We ran PW91 on rock-salt germanium monoselenide in #225 and found that its atomic volume is 22.8 A^3/atom. In experiments on GeSe (Pnma), the volume is 22.57 Å³/atom (diffraction).

We ran PBEsol on NaCl-type yttrium monosulfide (at 1 GPa) and found that its D(E) averaged from about 0.2 eV below to about 0.2 eV above E_F is 0.432 states/eV per atom, its average electron speed at the Fermi level is 9.111 10⁵ m/s, its directionally averaged bare plasma frequency is 7.014 eV and its product of resistivity and electron mean free path, averaged over directions is 9.689 10⁻¹⁶ Ω m².

When Ge9Si in R3m (+2.4% biaxial strain in the (0001) plane, other dimensions held) is calculated with GFN1-xTB (tight binding), the strain energy is 13.24 meV/atom and the half-trace of the in-plane stress tensor (compression negative) is 3.419 GPa.

When rock-salt hafnium monocarbide (+1% uniaxial strain along [001]) is calculated with PBE+SOC, the D(E) averaged from about 0.2 eV below to about 0.2 eV above E_F is 0.137 states/eV per atom, the strain energy is 1.743 meV/atom and the uniaxial tensile stress (negative in compression) is 4.461 GPa.

When L21 TiNi2In (+1.5% biaxial strain in the (001) plane, other dimensions held) is calculated with r2SCAN, the D(E) averaged from about 0.2 eV below to about 0.2 eV above E_F is 0.847 states/eV per atom, the average electron speed at the Fermi level is 2.981 10⁵ m/s, the strain energy is 6.098 meV/atom and the half-trace of the in-plane stress tensor (compression negative) is 4.867 GPa.

When PbPt2S2Te in #115 (+1.6% biaxial strain in the (100) plane) is calculated with PBE (remark: doubtful), the D(E) averaged from about 0.4 eV below to about 0.4 eV above E_F is 0.297 states/eV per atom.

When HfO2 in P42/nmc (-1% uniaxial strain along [001]) is calculated with PBEsol, the atomic volume is 10.7 A^3/atom. In experiments on unstrained HfO2 (P21/c), the volume is 11.53 Å³/atom (diffraction).

We ran r2SCAN on TiSiC2 in #186 and found that its electron effective mass m* is 0.69 m_0.

We ran LDA on ScAl3C3 in #194 (+2.25% biaxial strain in the (0001) plane) and found that its strain energy is 15.90 meV/atom and its half-trace of the in-plane stress tensor (compression negative) is 9.687 GPa.

When a two-dimensional structure of NbWTe4 (+1% biaxial strain in its plane) is calculated with r2SCAN, the strain energy is 1.892 meV/atom and the mean in-plane 2D stress (positive = tensile) is 0.814 N/m.

We ran LDA on Ni3SO6 in #146 (remark: not the ground state) and found that its atomic volume is 8.7 A^3/atom.

When LiLuO2 in I41/amd is calculated with PBEsol (remark: without LO-TO splitting), the ω_max(Γ) is 523 cm⁻¹.

We ran PBE on GaAlSbBi in #156 (+1.5% biaxial strain in the (0001) plane, other dimensions held) and found that its strain energy is 4.279 meV/atom and its half-trace of the in-plane stress tensor (compression negative) is 1.451 GPa.

When Li3NiB3O7 in #2 is calculated with PBE+U, the lattice constant a is 3.232 Å, the length of lattice vector b is 8.766 Å and the unit-cell edge length c is 9.605 Å.

We ran PBE on GaHfTaO6 in #102 (at 7.5 GPa) and found that its atomic volume is 11.3 A^3/atom.

We ran optB88-vdW on WSSe in R3m and found that its computed direct band gap is 1.673 eV. Experimentally, WSSe (alloy, P63/mmc) has an optical gap of 1.77 eV (1 layer, micro-photoluminescence peak).

We ran r2SCAN on CaV2Si2O8 in #165 and found that its largest on-site spin moment is 1.830 Bohr magnetons.

We ran MS2 on Cs2SnBr3I3 in #42 (+4.5% shear strain between [001] and [010]) and found that its electron effective mass m* is 0.29 m_0.

We ran HSE03 on GaAl2N3 in #8 (Cm order with 39% unlike pairs) and found that its computed direct band gap is 4.178 eV. Experimentally, GaAl2N3 (alloy, P63mc) has a band gap of 4.87 eV (film, optical transmittance and reflectance).

When vacancy-ordered double perovskite cesium hexachlorostannate(IV) (+1.2% biaxial strain in the (001) plane) is calculated with PBEsol (remark: doubtful), the hole effective mass (harmonic mean over directions) is 1.736 m_0.

We ran GW (G₀W₀@PBE) on GaAs (gallium(III) arsenide) and found that its computed direct band gap is 0.618 eV. Measurements on it find a band gap of 1.42 eV (300 K, bulk).

We ran SevenNet-0 (machine-learned potential) on VMnZnAl9 in #187 and found that its enthalpy of formation is -0.14 eV/atom.

When Ta2O5 (tantalum(V) oxide) in #139 is calculated with r2SCAN (remark: doubtful: it includes the strain energy of another functional's geometry), the enthalpy of formation is -2.93 eV/atom. When Ta2O5 (phase not stated) is measured, the formation enthalpy is -489 kcal/mol, or -3.029 eV/atom (298 K).

When TaC in F-43m is calculated with PBEsol, the density ρ is 11.64 g cm⁻³, the avg. NN distance r_NN is 2.076 Å, the lattice constant a is 4.793 Å and the shortest interatomic distance involving Ta is 2.076 Å. Measurements on TaC (face-centred cubic, Fm-3m) find a density of 14.3 g/cm³.